compound; symmetry; system; theory; volume [Å3/atom]; experimental value
TaTiRu3; Cmcm; -; MS-PBEl; 15; -
hexagonal TiAs; P6₃/mmc, #194; -; PBEsol; 17; -
cubic ordered Hf₀.₅Zr₀.₅Cr₂; F-43m, #216; -; HSE03; 15; -
α-Sn; Fd-3m; at 0.5 GPa; r2SCAN; 35; Sn (Fd-3m) at ambient pressure: volume = 34.19 Å³/atom (diffraction)
orthorhombic Ta₃N₅; -; -; HSE03+SOC; 13; volume = 12.82 Å³/atom (diffraction)
orthorhombic ordered Hg₀.₂Zn₀.₈Se₀.₈Te₀.₂; Imm2, #44; -; Stillinger-Weber (force field); 25; -
cubic YLaIn₄; F-43m, #216; -; WC; 26; -
MgSnBr6; R-3; +3% biaxial strain in the (0001) plane; SevenNet-0 (machine-learned potential); 32; -